First-principles data

With PET-OMat-S (machine-learned potential), we obtain for tetragonal sodium monophosphide (P4/mmm) a formation energy of -0.06 eV per atom.
Calculations on monoclinic PtNi3Si4 (Pm) with r2SCAN yield a density of states within about 0.2 eV of the Fermi level of 0.274 states/eV per atom.
Calculations on tetragonal YHF2 (P4/mmm) with LDA yield a bulk modulus of 65 GPa.
Calculations on orthorhombic SnSiO4 (Cmmm) with r2SCAN yield a static dielectric constant of 12.5.
Calculations on tetragonal HfZrSi2S8 (I-4m2) with MACE-MPA-0 (machine-learned potential) yield an elastic constant C44 of 37.21 GPa, a Poisson's ratio (Hill average) of 0.326, a longitudinal speed of sound in a polycrystal of 5.412 km/s, a transverse speed of sound in a polycrystal of 2.751 km/s and an elastic Debye temperature of 330.5 K.
Calculations on rhombohedral Ti2PbSnO6 (R-3) with SevenNet-l3i5 (machine-learned potential) yield a bulk modulus of 79 GPa.
With PBEsol, we obtain for rhombohedral Sc2In2YN5 (R3m) a volume of 12.3 Å³ per atom.
Calculations on trigonal TaNb2TiCo8 (P3m1) with r2SCAN+rVV10 (remark: doubtful) yield a density of states within about 0.4 eV of the Fermi level of 1.272 states/eV per atom, a spin polarisation near the Fermi level of -18.33 % and a largest spin moment on one atom of 1.675 μB.
Calculations on marcasite-type osmium diphosphide with HSE06 yield a calculated band gap of 1.44 eV. In the lab, OsP2 (Pnnm) shows a band gap of 1.13 eV (powder, 298 K, diffuse reflectance).
With HSE06@PBE, we obtain for KLaHf2O6 (Fm-3m) (at 6 GPa) a calculated band gap of 5.00 eV.
With PBE, we obtain for orthorhombic TaNb (Cmmm) (keeping the TaMo lattice) a mean distance to the nearest neighbour of 2.759 Å and a mean distance from the Nb site to its 8 nearest neighbours of 2.800 Å.
Calculations on rhombohedral tantalum disulfide (R-3m) with PBE+D3(BJ) yield a density of states within about 0.2 eV of the Fermi level of 0.475 states/eV per atom, a mean Fermi velocity of 5.435 10⁵ m/s, a Drude plasma energy (mean over directions) of 4.753 eV, a Drude plasma energy (in the basal plane) of 5.692 eV, a resistivity times mean free path, ρλ (mean over directions) of 13.49 10⁻¹⁶ Ω m² and a resistivity times mean free path, ρλ (in the basal plane) of 9.463 10⁻¹⁶ Ω m². In experiments on TaS2 (P63/mmc), the plasma energy is 2.98 eV (single crystal, in the basal plane, in-plane reflectivity) and the plasma energy is 2.98 eV (roughly, in the basal plane, from the integrated optical conductivity, on a single crystal).